DFT results

trigonal Te2Se (space group P-3m1) | r²SCAN+D3(BJ) | E_f 0.1 eV atom⁻¹
orthorhombic BaSrZnP2 (space group Cmc21) | SevenNet-l3i5 (machine-learned potential) | modulus of rigidity (Hill average) 19.35 GPa | VRH Young's modulus 50.76 GPa | Poisson's ratio from the Hill-averaged bulk and shear moduli 0.311 | polycrystalline P-wave velocity 4.071 km s⁻¹ | polycrystalline shear wave velocity 2.131 km s⁻¹ | elastic Debye temperature θD 235.2 K
orthorhombic MoP2 (space group Cmc21), P = 9 GPa | DFT-HSE06 | computed band gap Eg 0.0 eV; vs experiment: MoP2 (orthorhombic Cmc21) at ambient pressure: band gap 0 eV (metallic, no gap)
rhombohedral Ba2LaTaO6 (space group R-3), uniaxial strain ε = +1.5% along [1-100] | GW (G0W0@PBE) | computed direct band gap 5.084 eV
tetragonal Ti3Co5Al2 (space group P4/mmm), under biaxial strain of +2.4% in the (001) plane | DFT-PBEsol | computed band gap Eg 0.0 eV
tetragonal ordered Hf0.75Zr0.25Cu (space group P4/mmm) | DFT-PBEsol (remark: doubtful) | highest spin moment of any atom 0.183 μ_B
trigonal TaFeTe2 (space group P3m1), ++− spin pattern | HSE06+D3(BJ) (remark: doubtful: it includes the strain energy of another functional's geometry) | relative energy ΔE (FM start = 0) -122.7 meV per Fe atom
Zr2GeC MAX phase (space group P63/mmc), +0.75% biaxial strain in the (0001) plane | DFT-r2SCAN | V/N 17 Å³/atom